First-principles data

r2SCAN gives SrMgIn2O5 (Pnma) an energy of formation of -2.2 eV per atom. r2SCAN predicts that Fe3Ga2Te6 (P-3m1) has a volume of 27 Å³ per atom. r²SCAN+rVV10 predicts that Ag3Sb (Pmmn) (no spin) has an energy of formation of 0.0 eV per atom. As measured, Ag3Sb (Pmmn) has a formation enthalpy of 0.841 kJ/mol (extrapolated from 350–500 K, at 298 K, by a solid-state galvanic cell). r²SCAN+rVV10 gives MnFeSe2I (P2) a density of 5.05 g/cm³, an energy above competing phases of 44 meV/atom and a cohesive energy of 3.63 eV/atom.